Computed values

tetragonal CoFe4(110) (I4/mmm) by r²SCAN => surface energy σ 2.64 J/m²
monoclinic CrN6Ti5 (C2/m) by r²SCAN => bulk modulus B 290 GPa
PdPtSe2 (P42/m) by HSE06 => computed minimum vertical gap between the valence and conduction bands 0.85 eV, computed E_g (with SOC) 0.60 eV
monoclinic Na3OSb (P21) by HSE06 => computed E_gap 1.32 eV
monoclinic AsInTe3 (P21/m) by r²SCAN+rVV10 => crystallographic density D_x 6.32 g/cc, ΔE vs. competing phases 25 meV/atom, cohesive energy E_c 2.84 eV atom⁻¹
monoclinic Nb7O40ReRhTa7(010) (Cm) by r²SCAN => IP 7.47 eV
orthorhombic AsCuMgO4 (Cmcm) by HSE06 => computed minimum vertical gap between the valence and conduction bands 2.81 eV, computed E_g (with SOC) 2.04 eV
triclinic GaMnO3 (P-1) by r²SCAN => bulk modulus B 145 GPa
monoclinic As2S2Te (P21/c) by r²SCAN+rVV10 => computed minimum vertical gap between the valence and conduction bands 1.63 eV
rhombohedral MgS3Zr (R-3) by DD-r²SCANH with spin-orbit coupling => computed E_gap 2.66 eV
beta-barium pentafluoroaluminate by r²SCAN => net spin moment 0.00 μB per atom
PrPt2 (Fd-3m) by r²SCAN => modulus of rigidity 71 GPa, E 187 GPa
trigonal Al2Cd2Hf8N5 (P-3m1) by r²SCAN => mean surface energy of the equilibrium morphology 1.16 J/m², area fraction of the dominant facet family in the Wulff shape 49 %, flatness of the Wulff construction 1.93, elongation of the equilibrium crystal habit 1, sphericity of the Wulff shape 0.80, ΔE_f (5 nm particle) -1.055 eV atom⁻¹
monoclinic monocalcium aluminate (CaAl2O4) (P21/m) by PBE0 => volume 10.3 Å3/atom; vs experiment: CaAl2O4 (P21/c): volume 12.76 Å³/atom (diffraction)
hexagonal ordered Ta0.5Nb0.5N(10-10) (P-6) by r²SCAN => surface energy σ 3.14 J/m²
NaCu3Ti4O12 (Cmmm) by r²SCAN => E_f -2.31 eV atom⁻¹
tetragonal Ba3Mo3O20Rb2Re2 (I-4) by r²SCAN => modulus of rigidity 15 GPa, E 39 GPa
monoclinic As12Nd11Se11 (Pm) by r²SCAN+rVV10 (remark: 4f moments left out) => net spin moment 0.00 μB per atom
rhombohedral Al11Ir7Os3 (R3m) by r²SCAN => computed E_gap 0.00 eV
orthorhombic Be4PPd5 (Amm2) by r²SCAN => E_f -0.48 eV atom⁻¹
KBTeO5 (Pna21), neutral O vacancy, O-rich by r²SCAN => energy of formation 1.87 eV
Nb3N (Pnma), (210) surface by r²SCAN => electron work function 4.10 eV
rhombohedral CoF6MnPb(11-23) (R3) by r²SCAN => surface energy σ 0.46 J/m²
monoclinic N10Si8Zn3 (P21/m) by HSE06 => computed E_gap 1.86 eV